DFT results

Crystal & Symmetry & Method & Incompressibility [GPa] & expt. \\
\hline
Rh$_{7}$In$_{3}$ & C2/m & r2SCAN & 200 & - \\
GeSe & Pmn21 & r2SCAN+D4 & 19 & GeSe (Pnma): bulk modulus = 37.9 GPa \\
Zr$_{3}$NiPt$_{2}$ & Cmcm & r2SCAN & 166 & - \\
LaCu$_{2}$Al$_{10}$ & Fmmm & r2SCAN & 89 & - \\
Cu$_{2}$ThO$_{4}$ & I4$_{1}$/a & r2SCAN+U & 179 & - \\
Pt$_{2}$PbBi & P$\bar{6}$m2 & r2SCAN+rVV10 & 118 & - \\
Pb$_{4}$TiO$_{6}$ & Cc & r2SCAN & 33 & - \\
Cu$_{2}$HfI$_{6}$ & P1 & r2SCAN+D4 & 13 & - \\
Rb$_{2}$Ir$_{2}$PtGe$_{3}$ & Cmcm & r2SCAN & 45 & - \\
Sc$_{10}$Pt$_{9}$ & I4/m & r2SCAN & 135 & - \\
SbB$_{7}$O$_{12}$ & P1 & r2SCAN & 29 & - \\
Ga$_{27}$As$_{25}$N$_{2}$ & P1 & r2SCAN & 76 & - \\
Y$_{2}$Co$_{14}$B & P4$_{2}$/mnm & r2SCAN & 156 & - \\
Hf$_{7}$Al$_{2}$C$_{5}$ & R$\bar{3}$m & r2SCAN & 171 & - \\
Bi$_{24}$V$_{2}$O$_{41}$ & C2 & r2SCAN & 55 & - \\
TiTc2Si6 & Fmmm & r2SCAN & 200 & - \\
CsTi$_{9}$B$_{12}$Sb$_{6}$ & P$\bar{3}$1m & r2SCAN+rVV10 & 79 & - \\
Cu$_{2}$SiSe$_{3}$ & Cc & r2SCAN & 72 & - \\
Li$_{5}$Mn$_{11}$O$_{24}$ & C2/m & r2SCAN+U & 86 & - \\
In5As3P2 & Cmc21 & r2SCAN & 62 & - \\
Li$_{2}$HgCl$_{4}$ & Imma & r2SCAN+rVV10 & 31 & - \\
Mo$_{2}$Pt & P2$_{1}$/m & r2SCAN & 283 & - \\
ThHfO$_{4}$ & P2/c & r2SCAN & 173 & - \\
Ti$_{12}$Pt$_{2}$Au$_{4}$C$_{9}$ & C2/m & r2SCAN & 195 & - \\
Sr2ThGe4O12 & P4/nbm & r2SCAN & 114 & - \\
MgCuGaSn$_{3}$As$_{6}$ & P$\bar{4}$2m & r2SCAN+rVV10 & 63 & - \\
KTa$_{4}$Si$_{8}$N$_{16}$ & P$\bar{6}$m2 & r2SCAN & 96 & - \\
CoIn$_{2}$Sn & P4$_{2}$/mnm & r2SCAN & 65 & - \\
Sr$_{4}$TcO$_{6}$ & R$\bar{3}$c & r2SCAN & 103 & - \\
Ge$_{10}$Se$_{17}$F$_{6}$ & C2 & r2SCAN+rVV10 & 17 & - \\
zinc-blende GeC & F-43m & r2SCAN & 188 & - \\
Co$_{3}$PtCu$_{2}$ & P$\bar{3}$m1 & r2SCAN & 199 & - \\